First-principles data

AsFCl2 (Cm), at 1.5 GPa by rVV10 => unit-cell edge length a 5.874 Å, b 10.21 Å, cell parameter along the c axis 4.044 Å, ρ_calc 3.035 g/cc, ⟨dNN⟩ 2.040 Å, minimum first-shell distance around Cl 2.259 Å
HgNa2K2As2 (R-3m) by HSE => unit-cell edge length a 5.370 Å, cell parameter along the c axis 28.57 Å, ρ_calc 3.314 g/cc, ⟨dNN⟩ 2.915 Å
TiV3 (Fm-3m) by r²SCAN => unit-cell edge length a 6.091 Å, ρ_calc 5.900 g/cc, ⟨dNN⟩ 2.637 Å
In2Ga2P3Sb (Amm2) by r²SCAN => unit-cell edge length a 4.102 Å, b 8.285 Å, cell parameter along the c axis 11.78 Å, ρ_calc 4.843 g/cc, ⟨dNN⟩ 2.473 Å
Sn2Pb2Se2TeS (Cm), +1.6% uniaxial strain along [010] by HSE => unit-cell edge length a 14.48 Å, b 4.400 Å, cell parameter along the c axis 7.460 Å, ρ_calc 6.856 g/cc, ⟨dNN⟩ 2.908 Å, minimum first-shell distance around Te 3.034 Å
γ′-Co3Ti, -3.6% biaxial strain in the (111) plane by r²SCAN (remark: doubtful) => unit-cell edge length a 3.526 Å, ρ_calc 8.527 g/cc, ⟨dNN⟩ 2.444 Å, minimum first-shell distance around Ti 2.444 Å, maximum first-shell Ti–neighbour separation r_max 2.542 Å, strain component in the direction normal to (111) 2.093 % [experimental value: unstrained Co3Ti (Pm-3m): a = 3.571 Å (diffraction)]
AlIn3P3Sb (Pmm2), +1% biaxial strain in the (100) plane by HSE => unit-cell edge length a 4.199 Å, b 8.463 Å, cell parameter along the c axis 6.026 Å, ρ_calc 4.545 g/cc, ⟨dNN⟩ 2.513 Å, minimum first-shell distance around In 2.550 Å
PbAg2Br4 (C2/m), +0.75% biaxial strain in the (010) plane by GGA-PBEsol => unit-cell edge length a 13.52 Å, b 4.451 Å, cell parameter along the c axis 7.519 Å, ρ_calc 5.627 g/cc, ⟨dNN⟩ 2.659 Å, minimum first-shell distance around Pb 3.012 Å
In3PdIr2 (P4/mmm) by r²SCAN => unit-cell edge length a 3.081 Å, cell parameter along the c axis 10.73 Å, ρ_calc 13.62 g/cc, ⟨dNN⟩ 2.806 Å, average distance from In to its 12 nearest neighbors 2.906 Å
CaGeSeO6 (P312) by r²SCAN => unit-cell edge length a 4.871 Å, cell parameter along the c axis 5.080 Å, ρ_calc 4.576 g/cc, ⟨dNN⟩ 1.876 Å
Pt2PdZrSc2 (C2/c), +2% biaxial strain in the (001) plane by r²SCAN => unit-cell edge length a 5.646 Å, b 15.41 Å, cell parameter along the c axis 5.456 Å, ρ_calc 9.772 g/cc, ⟨dNN⟩ 2.756 Å, minimum first-shell distance around Zr 2.728 Å
rhombohedral elemental selenium (R-3) by HSE06+D3 => unit-cell edge length a 11.29 Å, cell parameter along the c axis 4.833 Å, ρ_calc 4.424 g/cc, ⟨dNN⟩ 2.344 Å, minimum first-shell distance around Se 2.344 Å, maximum first-shell Se–neighbour separation r_max 2.344 Å [experimental value: a = 11.362, c = 4.429 Å (rhombohedral Se6 (cyclohexaselenium), 293 K, X-ray diffraction), density 4.71 g/cm³ (rhombohedral Se6 (cyclohexaselenium), 293 K, X-ray density, X-ray diffraction)]
wurtz-stannite CdCu2SiS4, at 10 GPa by r²SCAN => unit-cell edge length a 7.380 Å, b 6.180 Å, cell parameter along the c axis 6.075 Å, ρ_calc 4.745 g/cc, ⟨dNN⟩ 2.169 Å, minimum first-shell distance around Cd 2.457 Å [experimental value: CdCu2SiS4 (Pmn21): a = 7.609, b = 6.481, c = 6.249 Å (single crystal, 296 K, single-crystal XRD, on the paper's own axes); CdCu2SiS4 (wurtz-stannite, Pmn21) at ambient pressure: density 4.258 g/cm³ (300 K, X-ray)]
PtGe2 (Fm-3m) by r²SCAN => unit-cell edge length a 6.016 Å, ρ_calc 10.38 g/cc, ⟨dNN⟩ 2.605 Å, average distance from Ge to its 4 nearest neighbors 2.605 Å
ScRbTe2 (R-3m), -0.5% uniaxial strain along [1-100] by r²SCAN => unit-cell edge length a 4.317 Å, cell parameter along the c axis 25.36 Å, ρ_calc 4.677 g/cc, ⟨dNN⟩ 3.128 Å, minimum first-shell distance around Te 2.965 Å, maximum first-shell Te–neighbour separation r_max 2.971 Å
Pb3SnC2Ge2 (Pmm2), +0.8% biaxial strain in the (001) plane by r²SCAN => unit-cell edge length a 3.925 Å, b 4.172 Å, cell parameter along the c axis 11.92 Å, ρ_calc 7.735 g/cc, ⟨dNN⟩ 2.428 Å, minimum first-shell distance around Sn 2.282 Å
V3Cu (Cmmm), at 10 GPa by r²SCAN => unit-cell edge length a 3.035 Å, b 3.833 Å, cell parameter along the c axis 8.356 Å, ρ_calc 7.392 g/cc, ⟨dNN⟩ 2.445 Å, minimum first-shell distance around V 2.445 Å
MoSiC2 (P3m1) by r²SCAN => unit-cell edge length a 3.107 Å, cell parameter along the c axis 10.99 Å, ρ_calc 5.354 g/cc, ⟨dNN⟩ 1.918 Å
ReSTe (F-43m) by r²SCAN => unit-cell edge length a 10.14 Å, ρ_calc 8.825 g/cc, ⟨dNN⟩ 2.494 Å [experimental value: a = 10.044 Å (296 K, diffraction)]
Ti3Cu2Al (P4/mmm) by r²SCAN => unit-cell edge length a 2.816 Å, cell parameter along the c axis 11.14 Å, ρ_calc 5.598 g/cc, ⟨dNN⟩ 2.699 Å
δ′-dititanium nitride, +2% biaxial strain in the (001) plane by r²SCAN => unit-cell edge length a 4.211 Å, cell parameter along the c axis 8.746 Å, ρ_calc 4.699 g/cc, ⟨dNN⟩ 2.031 Å, minimum first-shell distance around N 2.031 Å, maximum first-shell N–neighbour separation r_max 2.111 Å [experimental value: unstrained Ti2N (P42/mnm): density 4.91 g/cm³ (X-ray density); unstrained Ti2N (δ, I41/amd): a = 4.149, c = 8.786 Å]
Sr5SSe4 (I4/mmm), at 1 GPa by r²SCAN => unit-cell edge length a 4.376 Å, cell parameter along the c axis 30.92 Å, ρ_calc 4.410 g/cc, ⟨dNN⟩ 3.065 Å, minimum first-shell distance around S 3.022 Å, maximum first-shell S–neighbour separation r_max 3.094 Å
Mg5SSe4 (Immm), at 6 GPa by r²SCAN => unit-cell edge length a 3.731 Å, b 5.281 Å, cell parameter along the c axis 18.67 Å, ρ_calc 4.239 g/cc, ⟨dNN⟩ 2.616 Å, minimum first-shell distance around S 2.568 Å
Al3GaN3P (Amm2), at 5 GPa by r²SCAN => unit-cell edge length a 3.264 Å, b 6.638 Å, cell parameter along the c axis 9.127 Å, ρ_calc 3.757 g/cc, ⟨dNN⟩ 1.964 Å, minimum first-shell distance around N 1.918 Å
InTe (R3m) by r2SCAN+D3(BJ) => unit-cell edge length a 4.318 Å, cell parameter along the c axis 26.74 Å, ρ_calc 5.595 g/cc, ⟨dNN⟩ 2.814 Å, minimum first-shell distance around Te 2.847 Å, maximum first-shell Te–neighbour separation r_max 2.848 Å [experimental value: InTe (I4/mcm): density 6.29 g/cm³ (298 K)]
NbSbP2O10 (P4mm), -0.8% biaxial strain in the (001) plane by r²SCAN => unit-cell edge length a 6.390 Å, cell parameter along the c axis 3.951 Å, ρ_calc 4.495 g/cc, ⟨dNN⟩ 1.623 Å, minimum first-shell distance around Nb 1.773 Å, maximum first-shell Nb–neighbour separation r_max 2.178 Å
SrSc2HfO6 (P-3m1) by r²SCAN => unit-cell edge length a 3.596 Å, cell parameter along the c axis 12.12 Å, ρ_calc 5.530 g/cc, ⟨dNN⟩ 2.077 Å
GaPd (Pm-3m) by r²SCAN => unit-cell edge length a 3.077 Å, ρ_calc 10.04 g/cc, ⟨dNN⟩ 2.665 Å, average distance from Ga to its 8 nearest neighbors 2.665 Å
ilmenite cadmium metastannate (R-3), +0.75% uniaxial strain along [11-20] by r²SCAN => unit-cell edge length a 5.473 Å, cell parameter along the c axis 14.99 Å, ρ_calc 7.114 g/cc, ⟨dNN⟩ 2.088 Å, minimum first-shell distance around Sn 2.051 Å, maximum first-shell Sn–neighbour separation r_max 2.118 Å [experimental value: unstrained CdSnO3 (ilmenite, R-3): a = 5.453, c = 14.96 Å (298 K); unstrained CdSnO3 (perovskite type, Pnma): density 7.615 g/cm³ (X-ray cell volume)]
Cu4CaP2 (R-3m) by r²SCAN => unit-cell edge length a 3.994 Å, cell parameter along the c axis 22.37 Å, ρ_calc 5.743 g/cc, ⟨dNN⟩ 2.424 Å
AuBa2As (Fm-3m) by HSE => unit-cell edge length a 7.995 Å, ρ_calc 7.104 g/cc, ⟨dNN⟩ 3.462 Å
Ba2ZnWO6 (Fm-3m) by HSE => unit-cell edge length a 8.120 Å, ρ_calc 7.689 g/cc, ⟨dNN⟩ 2.131 Å, minimum first-shell distance around O 1.918 Å, maximum first-shell O–neighbour separation r_max 2.142 Å [experimental value: a = 8.118 Å (diffraction)]